C6O6N3I3 (C2/c): calculated and measured properties

Volume: expt.: 19.36 Å³/atom (293 K, diffraction) | calculated: r2SCAN+D4 18.93 Å³/atom